First-principles data

La2RuSi in R3m, rhombohedral, neutral B interstitial, relative to the pure elements, supercell of 28 atoms | r²SCAN | defect formation energy 0.74 eV
ilmenite-type magnesium metagermanate, (10-11) face, 4.1 Å thin film | SCAN | computed smallest direct gap 3.670 eV; vs measured: bulk MgGeO3 (Pbca): optical gap 5.68 eV (polycrystal, 295 K, diffuse reflectance)
V2TiO5 in Cmcm, orthorhombic, (001) face, 9.7 Å thin film | r2SCAN+D3(BJ)-ATM (remark: doubtful: the result may have an error that comes from the set-up or the analysis) | largest spin moment on one atom 1.590 μB
LiVN2 in I-42d, neutral V-on-Li antisite, 40-atom cell | LDA (remark: doubtful: the moment doesn't fit the electron count, so bands are partly filled on this k-mesh) | computed widest gap near the Fermi level 1.422 eV | computed gap between filled and empty levels 0.000 eV
Au9Cu2Ag in Cmmm, orthorhombic | HSE | density of states within about 0.4 eV of the Fermi level 0.225 states/eV per atom | energy of mixing from Au3Cu and Au3Ag in the P4/mmm structure 14.74 meV/atom
ScHf2Zn9 in C2/m, monoclinic | GGA-PBEsol | computed band gap 0.00 eV
MgV4S8 in F-43m, (001) surface, 9.7 Å film | r²SCAN | surface energy 0.32 J/m2
Pt5Cu2Ga in Pbam, orthorhombic, (100) face, 13.4 Å thin film | GGA-PBEsol | work function 4.99 eV
D022 TaAl3 in I4/mmm, Li substituting for Al (site 1 of 2), 1 in 27 | r2SCAN+SOC | substitution energy 0.77 eV
CsBr2 in I4/mmm, tetragonal | HSE | volume 48.5 Å³/atom
MgPtSi in Pnma, orthorhombic, Sn substituting for Si, 1 out of 16 | PET-OMat-S (machine-learned potential) | substitution energy 0.66 eV
Mn2Fe3Ni3 in P4mm, tetragonal, neutral Mn vacancy (next to 4 Fe and 8 Ni), relative to the pure elements, supercell of 32 atoms | MACE-MPA-0 (machine-learned potential) | defect formation energy 1.93 eV